Calculated properties

Calculations on Ga2B2As3Sb (R3m) with PBEsol (remark: without LO-TO splitting) yield a top zone-centre optical mode of 639 cm^-1.
Calculations on 2H-stannic sulfide (P-3m1, no. 164) (-3% biaxial strain in the (0001) plane) with r2SCAN+D3(BJ) (remark: without LO-TO splitting) yield a top zone-centre optical mode of 370 cm^-1. Measurements on unstrained SnS2 (P-3m1) find a highest zone-centre phonon of 339 cm⁻¹ (single crystal, room-temperature far-infrared reflectivity).
Calculations on CaCu5-type SrPt5 (-2.4% biaxial strain in the (10-10) plane) with CHGNet 0.3.0 (machine-learned potential) (remark: without LO-TO splitting) yield a top zone-centre optical mode of 184 cm^-1.
Calculations on AsSb3Se4Te2 (Pm) with r2SCAN+D3(BJ) (remark: without LO-TO splitting) yield a top zone-centre optical mode of 222 cm^-1.